{"compound": "Sb4As2Te3", "space_group": "P-3m1", "method": "r2SCAN+rVV10", "volume [Å³ per atom]": 29}
{"compound": "magnesium silicon nitride", "space_group": "R3̄m", "expt.": "MgSiN2 (wurtzite-type superstructure, orthorhombic, Pna21): band gap = 5.6 eV (powder, X-ray absorption and emission spectroscopy)", "method": "hybrid DFT (HSE06)", "computed band gap [eV]": 5.9}
{"compound": "Sr₂BeTeO₆", "space_group": "Fm3̄m", "method": "DFT (r2SCAN)", "density [g/cm³]": 5.99, "energy above competing phases [meV/atom]": 151, "cohesive energy [eV/atom]": 4.98}
{"compound": "Ti₃Ta₆C₇Br₂", "space_group": "P3m1", "method": "r2SCAN+rVV10", "net magnetic moment [μB per atom]": 0.0}
{"compound": "CuZnP₂O₇", "space_group": "C2", "method": "DFT (r2SCAN)", "formation energy [eV per atom]": -2.0}
{"compound": "La₃TiAu₂Bi₃", "space_group": "P6₃/mcm", "method": "r2SCAN+rVV10", "density [g/cm³]": 10.07, "energy above competing phases [meV/atom]": 181, "cohesive energy [eV/atom]": 4.50, "states at Fermi level [per eV per atom]": 0.59}
{"compound": "Mn₂RuPd₉", "space_group": "Cmmm", "method": "DFT (r2SCAN)", "largest atomic moment [μB]": 4.21, "magnetisation [T]": 0.90, "size of the spin polarisation at Fermi level [%]": 52, "lead of parallel spins over the best other order [meV per magnetic atom]": 21}
{"compound": "Na₂CdF₄", "space_group": "P2₁/c", "method": "DFT (r2SCAN)", "net magnetic moment [μB per atom]": 0.0}
{"compound": "K₃Cl₇", "space_group": "C2/m", "method": "hybrid DFT (HSE06)", "computed least direct gap [eV]": 3.55}
{"compound": "LaRhGe₃", "space_group": "I4mm", "method": "the RPA on formation and cohesion (on PBEsol's orbitals)", "formation energy by the RPA [eV per atom]": -0.75}
{"compound": "BaAuTeF", "space_group": "Cmme", "system": "start: r²SCAN", "method": "G0W0 from r2SCAN", "least direct gap by G0W0 from r2SCAN [eV]": 2.76, "excess of the least direct gap over the band gap by G0W0 from r2SCAN [eV]": 0.01}
{"compound": "CsSeF₇", "space_group": "R3", "method": "DFT (r2SCAN)", "net magnetic moment [μB per atom]": 0.0}